* UAu2In (space group Fm-3m): r2SCAN meta-GGA atomic volume 22 Å³ per atom; vs expt.: volume = 21.15 Å³/atom (diffraction)
* ThAuAs (space group No. 129): r2SCAN+rVV10 atomic volume 24 Å³ per atom